## ReMo₂NbS₈ (space group Imm2)
PBE+D3(BJ) results
average volume per atom: 17 Å³/atom

## BiSbS3 (space group R3m)
PET-MAD-S 1.6+D3(BJ) (machine-learned potential) results
average volume per atom: 25 Å³/atom

## La2ScYO6 (space group P21/c)
MACE-MPA-0 (machine-learned potential) results
average volume per atom: 15 Å³/atom

## ScIn<sub>3</sub>O<sub>6</sub> (space group #146), -1% uniaxial strain along [0001]
MACE-MPA-0 (machine-learned potential) results
average volume per atom: 13 Å³/atom

## Pt6PbSb (space group P4/mmm), +1.5% uniaxial strain along [110]
RPBE results
average volume per atom: 18 Å³/atom

## ordered Nb<sub>0.5</sub>Ta<sub>0.5</sub>N (space group #187), -1.5% biaxial strain in the (0001) plane
PBE results
average volume per atom: 11 Å³/atom

## ordered Ga<sub>0.2</sub>Al<sub>0.8</sub>P (space group #8), +2% biaxial strain in the (001) plane
PET-OMAD-S+D3(BJ) (machine-learned potential) results
average volume per atom: 20 Å³/atom

## AuCrS2 (space group R-3m)
MACE-MPA-0 (machine-learned potential) results
remark: not the ground state
average volume per atom: 18 Å³/atom
lab value: AuCrS2 (R3m): volume 18.78 Å³/atom (diffraction)

## ordered Sc<sub>0.5</sub>In<sub>0.5</sub>N (space group #164)
r²SCAN results
average volume per atom: 12 Å³/atom

## PbCd<sub>3</sub>Se<sub>2</sub>Te<sub>2</sub> (space group #6), -0.8% biaxial strain in the (010) plane
SevenNet-l3i5 (machine-learned potential) results
average volume per atom: 35 Å³/atom

## Ga3Al2As5 (space group R3m)
GFN1-xTB (tight binding) results
average volume per atom: 23 Å³/atom

## TaVN<sub>2</sub> (space group #187)
MACE-MPA-0 (machine-learned potential) results
average volume per atom: 10 Å³/atom

## KLaNb<sub>2</sub>O<sub>6</sub> (space group #123)
PBE results
average volume per atom: 13 Å³/atom

## InSbTe<sub>3</sub> (space group #71), at 4 GPa
PBE results
average volume per atom: 30 Å³/atom

## ordered Mo<sub>0.5</sub>W<sub>0.5</sub>O<sub>3</sub> (space group #123), +1.5% biaxial strain in the (001) plane
r²SCAN results
average volume per atom: 14 Å³/atom

## cubic K<sub>3</sub>Sb, at 3 GPa
PBE+D3 results
average volume per atom: 32 Å³/atom
lab value: K3Sb (Fm-3m) at ambient pressure: volume 38.29 Å³/atom (diffraction)

## BaAl2ZrO6 (space group P21/m), at 6 GPa
PET-MAD-S 1.6 (machine-learned potential) results
average volume per atom: 13 Å³/atom

## Co<sub>3</sub>PtSi<sub>8</sub> (space group #12)
GFN1-xTB (tight binding) results
average volume per atom: 15 Å³/atom

## MgHg<sub>2</sub>SeTe<sub>2</sub> (space group #156)
r²SCAN results
average volume per atom: 33 Å³/atom

## InGa<sub>2</sub>Sb<sub>3</sub> (space group #21)
PET-OMat-S+D3(BJ) (machine-learned potential) results
average volume per atom: 31 Å³/atom

## MgCo<sub>2</sub>O<sub>4</sub> (space group #227)
PBE+U results
average volume per atom: 10 Å³/atom

## Co4TiSiO8 (space group P1)
PBE+U results
average volume per atom: 10 Å³/atom

## defect chalcopyrite HgAl2Se4 (space group I-4), -3% biaxial strain in the (110) plane
MACE-MPA-0 (machine-learned potential) results
average volume per atom: 26 Å³/atom
lab value: unstrained HgAl2Se4 (I-4): volume 24.99 Å³/atom (diffraction)

## ZrPtSe<sub>4</sub> (space group #10), at 1 GPa
rev-vdW-DF2 results
average volume per atom: 22 Å³/atom

## SiNbCN (space group #160)
PET-OMat-S (machine-learned potential) results
average volume per atom: 10 Å³/atom

## ordered Ga<sub>0.5</sub>Al<sub>0.5</sub>As (space group #115)
PET-OMAD-S (machine-learned potential) results
average volume per atom: 23 Å³/atom

## ordered In<sub>0.25</sub>Ga<sub>0.25</sub>Al<sub>0.5</sub>N (space group #187), at 6 GPa
r2SCAN+D3(BJ)-ATM+SOC results
average volume per atom: 11 Å³/atom

## alpha-Si<sub>3</sub>N<sub>4</sub>, -3% biaxial strain in the (0001) plane
PBE results
average volume per atom: 10 Å³/atom
lab value: unstrained Si3N4 (P31c): volume 10.49 Å³/atom (diffraction)

## ordered Si<sub>2.5</sub>Ge<sub>0.5</sub>P<sub>4</sub> (space group #6)
PET-MAD-S 1.6 (machine-learned potential) results
average volume per atom: 21 Å³/atom

## NbHfSr₂O₆ (space group P4/mmm)
SevenNet-0 (machine-learned potential) results
average volume per atom: 14 Å³/atom

## antiperovskite Ti<sub>3</sub>AlC
PBE results
average volume per atom: 15 Å³/atom

## ordered Ge<sub>0.125</sub>Si<sub>0.875</sub> (space group #215), -2.4% biaxial strain in the (001) plane
Tersoff (force field) results
average volume per atom: 20 Å³/atom